Calculated properties

Measurements on HgSe (F-43m) find a highest zone-centre phonon of 132 cm⁻¹ (far-infrared reflectivity).
Task: estimate the PBEsol result for HgSe (#154) (remark: without LO-TO splitting).
Answer: highest-frequency Γ mode without LO–TO splitting 211 cm^-1

Q: What does PBEsol give for Pt2Co (#71) (remark: without LO-TO splitting)?
A: The highest-frequency Γ mode without LO–TO splitting is 197 cm^-1.

Q: What does PBEsol give for ordered Ga0.75Al0.25P0.5Sb0.5 (#160) (-2.4% uniaxial strain parallel to [11-20]) (remark: without LO-TO splitting)?
A: The highest-frequency Γ mode without LO–TO splitting is 428 cm^-1.

Q: What does PBEsol give for ZrSrP2O8 (#164) (remark: without LO-TO splitting)?
A: The highest-frequency Γ mode without LO–TO splitting is 1175 cm^-1.

Task: estimate the PBEsol result for IrZrCa (#129) (remark: without LO-TO splitting).
Answer: highest-frequency Γ mode without LO–TO splitting 225 cm^-1

Task: estimate the HSE12 result for Zr2S (#194) (remark: without LO-TO splitting).
Answer: highest-frequency Γ mode without LO–TO splitting 335 cm^-1

In experiments on unstrained MgGeO3 (R-3), the highest zone-centre phonon is 719 cm⁻¹ (powder, 293 K, Raman spectroscopy).
Q: What does rigid-ion Morse (force field) give for ilmenite-type MgGeO3 (#148) (biaxial ε_∥ = +1.5%, (10-10) plane) (remark: without LO-TO splitting)?
A: The highest-frequency Γ mode without LO–TO splitting is 846 cm^-1.

Q: What does HSE06+D3(BJ) give for TiHf2S5Se (#8) (+4.5% uniaxial strain parallel to [100]) (remark: without LO-TO splitting)?
A: The highest-frequency Γ mode without LO–TO splitting is 357 cm^-1.

Q: What does r²SCAN give for Sn5Si7 (#8) (remark: without LO-TO splitting)?
A: The highest-frequency Γ mode without LO–TO splitting is 474 cm^-1.

As measured, GaS (3R rhombohedral R-3m) has a highest zone-centre phonon of 362 cm⁻¹ (film, Raman).
Q: What does PET-OMat-S+D3(BJ) (machine-learned potential) give for GaS (R-3m) (+2.25% shear strain between [11-20] and [0001]) (remark: without LO-TO splitting)?
A: The highest-frequency Γ mode without LO–TO splitting is 357 cm^-1.

Task: estimate the PET-OMat-S (machine-learned potential) result for AlGa2Rh3 (#123) (constrained to the Co3Ga2Al lattice) (remark: without LO-TO splitting).
Answer: highest-frequency Γ mode without LO–TO splitting 424 cm^-1

Experimentally, unstrained P (orthorhombic A17 black phosphorus, Cmce) has a highest zone-centre phonon of 467 cm⁻¹ (Raman).
Task: estimate the r2SCAN+D3(BJ) result for black P (-1.5% uniaxial strain parallel to [100]) (remark: without LO-TO splitting).
Answer: highest-frequency Γ mode without LO–TO splitting 491 cm^-1

Q: What does PBEsol give for AuGeBi (#156) (remark: without LO-TO splitting)?
A: The highest-frequency Γ mode without LO–TO splitting is 159 cm^-1.

Task: estimate the r²SCAN result for CsBe4P3 (P4/mmm) (+2% uniaxial strain along [100], other dimensions held) (remark: without LO-TO splitting).
Answer: highest-frequency Γ mode without LO–TO splitting 607 cm^-1

Task: estimate the SevenNet-0 (machine-learned potential) result for TaSi5C4Ge2 (#156) (remark: without LO-TO splitting).
Answer: highest-frequency Γ mode without LO–TO splitting 804 cm^-1

Task: estimate the PBEsol result for ZnAu2Pd2 (#139) (remark: without LO-TO splitting).
Answer: highest-frequency Γ mode without LO–TO splitting 222 cm^-1

Q: What does r²SCAN give for SnGaCo2Fe8 (#139) (remark: without LO-TO splitting)?
A: The highest-frequency Γ mode without LO–TO splitting is 292 cm^-1.

Task: estimate the PBEsol result for ordered SrCdSi0.5Ge0.5 (#99) (constrained to the Sr2Mg2SiGe lattice) (remark: without LO-TO splitting).
Answer: highest-frequency Γ mode without LO–TO splitting 218 cm^-1

Q: What does PBEsol give for SrLa2HfO6 (R3) (remark: without LO-TO splitting)?
A: The highest-frequency Γ mode without LO–TO splitting is 626 cm^-1.

Task: estimate the PET-OMAD-S (machine-learned potential) result for stannite HgCu2GeS4 (remark: without LO-TO splitting).
Answer: highest-frequency Γ mode without LO–TO splitting 364 cm^-1

Q: What does HSE06 give for Ca2PtAuP2 (P-6m2) (+4.5% biaxial strain in the (001) plane, other dimensions held) (remark: without LO-TO splitting)?
A: The highest-frequency Γ mode without LO–TO splitting is 268 cm^-1.

Task: estimate the r²SCAN result for InBiTe2 (R3m) (remark: without LO-TO splitting).
Answer: highest-frequency Γ mode without LO–TO splitting 123 cm^-1

Task: estimate the r²SCAN result for CdRbAsF6 (#149) (remark: without LO-TO splitting).
Answer: highest-frequency Γ mode without LO–TO splitting 443 cm^-1

Task: estimate the r²SCAN result for Cr2V (#227) (constrained to the NbCr2 lattice) (remark: doubtful; without LO-TO splitting).
Answer: highest-frequency Γ mode without LO–TO splitting 372 cm^-1

Task: estimate the r²SCAN result for Al3N2P (#44) (biaxial ε_∥ = -1.6%, (001) plane) (remark: without LO-TO splitting).
Answer: highest-frequency Γ mode without LO–TO splitting 671 cm^-1

Q: What does r²SCAN give for NaBaAgSnSe4 (I-4) (remark: without LO-TO splitting)?
A: The highest-frequency Γ mode without LO–TO splitting is 235 cm^-1.

Task: estimate the PBEsol result for SnGaAu (#216) (remark: without LO-TO splitting).
Answer: highest-frequency Γ mode without LO–TO splitting 134 cm^-1

Q: What does r2SCAN+D3(BJ) give for Mg3BeO4 (#121) (remark: without LO-TO splitting)?
A: The highest-frequency Γ mode without LO–TO splitting is 658 cm^-1.

Task: estimate the r²SCAN result for ZrLi2KCsSe4 (#3) (-3% uniaxial strain parallel to [100]) (remark: without LO-TO splitting).
Answer: highest-frequency Γ mode without LO–TO splitting 433 cm^-1

Q: What does PET-MAD-S 1.6 (machine-learned potential) give for Ag4AuCu (#12) (remark: without LO-TO splitting)?
A: The highest-frequency Γ mode without LO–TO splitting is 177 cm^-1.

Q: What does PET-MAD-S 1.6 (machine-learned potential) give for AlGa2N2As (#156) (under an applied pressure of 2 GPa) (remark: without LO-TO splitting)?
A: The highest-frequency Γ mode without LO–TO splitting is 729 cm^-1.

Q: What does HSE06 give for Sn2Si2CGe3 (#38) (under an applied pressure of 8 GPa) (remark: without LO-TO splitting)?
A: The highest-frequency Γ mode without LO–TO splitting is 587 cm^-1.